DFT results

## Al₃In₃P₂As₄ [P3m1], biaxially strained by +0.75% in the (0001) plane
r²SCAN results
V/N: 25.0 Å³/atom

## RbLi2BiCl6 [R-3]
GGA-PBEsol results
VRH shear modulus G: 7.58 GPa
E_VRH: 19.50 GPa
c11: 31.73 GPa
c12: 10.67 GPa
c13: 7.77 GPa

## CaCoRuGe2 [I-4m2], +1.6% uniaxial strain along [001]
r²SCAN results
N(E) within ~0.2 eV of EF: 0.564 states/eV per atom
E_strained − E_unstrained: 1.412 meV per atom
uniaxial stress σ (positive in tension): 1.736 GPa

## Ge₅SnS₅Se [P3m1]
GGA-PBEsol results
density: 4.891 g/cm3
mean distance to the closest neighbouring atom: 2.612 angstrom
a-axis lattice constant: 3.824 angstrom
unit-cell edge length c: 19.34 angstrom
mean distance between the germanium site and the 6 closest atoms: 2.707 angstrom

## La₄GeAsTe₂ [P2/m], biaxially strained by +1% in the (010) plane
r²SCAN results
a-axis lattice constant: 7.830 angstrom
unit-cell parameter b: 4.448 angstrom
unit-cell edge length c: 7.987 angstrom
density: 6.054 g/cm3
mean distance to the closest neighbouring atom: 3.141 angstrom
d_min(Te–first shell): 3.312 angstrom

## bismuth sulfide BiS₂ [C2/m], uniaxially strained by -0.8% along [001]
HSE06+D3(BJ) results
computed band gap Eg: 1.68 eV
measured: unstrained BiS2 (C2/m): optical gap 1.1 eV (at an unstated temperature, by UV-Vis-NIR spectroscopy)

## scandium bismuth oxide ScBiO₃ [Cc], at 10 gigapascals
PET-MAD-S 1.6 (machine-learned potential) results
V/N: 12.6 Å³/atom
measured: ScBiO3 (C2) at ambient pressure: volume 13.73 Å³/atom (diffraction)

## C₁₈H₁₀Cl₂O₂S₂ [P2₁/c]
rVV10 results
CBM effective mass: 1.56 mₑ

## lithium zinc gallium sulfide LiZn₂GaS₄ [I4̄2m]
MACE-MPA-0+D3(BJ) (machine-learned potential) results
formation energy per atom: -1.01 eV per atom

## Ti2MoGe6 [C222]
SevenNet-l3i5 (machine-learned potential) results
V/N: 16.0 Å³/atom

## Co-Pt-Cu compound Co₃PtCu₄ [P2/m]
PBEsol+DMFT results
largest long-lived d-shell local moment in the paramagnetic state: 1.302 Bohr magnetons
largest equal-time local magnetic moment of any d shell: 1.763 Bohr magnetons
effective mass enhancement: 3.742

## rubidium silver gold sulfide RbAg₂AuS₂ [C2/c]
HSE06 results
V/N: 30.9 Å³/atom

## MoSeTe [P3̄m1]
TM results
remark: doubtful: it includes the strain energy of another functional's geometry
relative total energy (P1 phase taken as zero): -59.70 meV per atom

## SnMgSb₂O₈ [C2/m]
GGA-PBEsol results
CBM effective mass: 0.28 mₑ

## Pt-Pb compound Pt₂Pb₃ [P3̄m1]
LDA results
computed band gap Eg: 0.00 eV

## Ta-Ru-Cd compound Ta₈Ru₃Cd [P4/mmm]
GGA-PBEsol results
c33: 241.2 GPa
c44: 97.81 GPa
ν_VRH: 0.413